Crystal & Space group & Case & Method & Remark & Result & experiment \\
\hline
Ti4N4SO & Cm & +1.12% shear strain between [001] and [010] & DFT (PBEsol) & doubtful & harmonic mean of the directional hole effective masses 3.275 mₑ & - \\
Al₄PAs₂Sb & Pmm2 & - & PBE+D3 & doubtful & harmonic mean of the directional hole effective masses 0.253 mₑ & - \\
TaNbAsP & Pc & (010) in-plane biaxial strain of +0.8% & DFT (PBE) & - & distance from tantalum to the furthest atom in its first coordination sphere 2.630 Å; strain component in the direction normal to (010) -0.326 % & - \\
Ga₂AlP₃ & P3m1 & - & HSE06@PBE & - & calculated bandgap energy 2.3 eV & - \\
Fe3MnPt3Ni5 & Pmmm & - & DFT (PBEsol) & - & cell volume per atom 12 Å^3/atom & - \\
Ti2Hf3Nb2C7 & Imm2 & -0.75% biaxial strain in the (001) plane & DFT (PBEsol) & - & cell volume per atom 11 Å^3/atom & - \\
GdY & R3̄m & lattice fixed to that of LaY & DFT (PBE) & - & mean nearest-neighbor separation 3.631 Å; average distance from the Gd site to its 12 nearest neighbors 3.655 Å & - \\
K₄AgAuSbAs & Cm & (001) in-plane biaxial strain of +1.5% & PET-OMAD-S (machine-learned potential) & - & E_strain 1.478 meV per atom; average in-plane stress (tensile positive) 0.510 GPa & - \\
fluorite-type silica & - & - & PET-MAD-S 1.6 (machine-learned potential) & - & cell volume per atom 8 Å^3/atom & SiO2 (P3121): volume 12.56 Å³/atom (diffraction) \\
GeSb₂SeTe₃ & - & ultrathin sheet & GLLB-SC & - & electron effective mass 0.12 mₑ & - \\
MnAuSb & F4̄3m & lattice fixed to that of MnPtSb & DFT (PBEsol) & - & frequency of the lowest Γ-point optical mode (negative values denote imaginary frequencies) 161.1 cm-1 & - \\
W₂MoReTe₈ & Pm & P = 2 GPa & PBE+D3(BJ) & - & mean density of states in a window of roughly ±0.4 eV centred on EF 0.404 states/eV per atom & - \\
Si5P6O25 & R-3 & +2.4% biaxial strain in the (0001) plane & DFT (PBEsol) & - & calculated minimum vertical band gap 5.278 eV & - \\
CSi3 & P-4m2 & - & DFT (PBEsol) & - & mean density of states in a window of roughly ±0.2 eV centred on EF 0.144 states/eV per atom & - \\
sodium lanthanum tungstate & I4̄ & - & DFT (PBE) & - & unit-cell edge length a 5.419 Å; c 11.74 Å; density 6.334 g/cm3; mean nearest-neighbor separation 1.927 Å; distance from sodium to the closest atom in its first coordination shell 2.557 Å; distance from sodium to the furthest atom in its first coordination sphere 2.622 Å & - \\
YRe₂SiC & Cmcm & +1.5% [001] uniaxial strain & SevenNet-0 (machine-learned potential) & - & E_strain 1.305 meV per atom; axial stress under uniaxial loading (tensile positive) 1.728 GPa & - \\
TaVN₂ & P4/mmm & P = 10 GPa & DFT (PBE) & - & cell volume per atom 10 Å^3/atom & - \\
Co2Ni3Cu3 & P4mm & -1% biaxial strain in the (110) plane & DFT (PBEsol) & - & strain component in the direction normal to (110) 1.314 % & - \\
MgAgAuSn & F4̄3m & - & PET-OMAD-S (machine-learned potential) & - & C11 65.55 GPa; C12 81.94 GPa; C44 15.34 GPa & - \\
iron antimonate & Cmmm & +1.2% [010] uniaxial strain & HSE06 hybrid DFT & - & net magnetic moment μ 0.0 μ_B/atom & - \\
CoAuInBi & Pmn21 & +1.5% shear strain between [001] and [010] & DFT-LDA & - & calculated bandgap energy 0.0 eV & - \\
α-cesium lead triiodide & - & - & r2SCAN meta-GGA & - & unit-cell edge length a 6.348 Å; density 4.678 g/cm3; mean nearest-neighbor separation 3.437 Å & a = 6.289 Å (cubic perovskite) \\
FeNbO₂Se₂ & Cmmm & lattice fixed to that of AlNbO₂Se₂ & DFT (PBEsol) & doubtful & calculated bandgap energy 0.0 eV & - \\
ReMoS2Te2 & P3m1 & +2% biaxial strain in the (0001) plane & PBE+D3(BJ) & - & mean density of states in a window of roughly ±0.2 eV centred on EF 0.503 states/eV per atom; E_strain 7.340 meV per atom; average in-plane stress (tensile positive) 2.995 GPa & - \\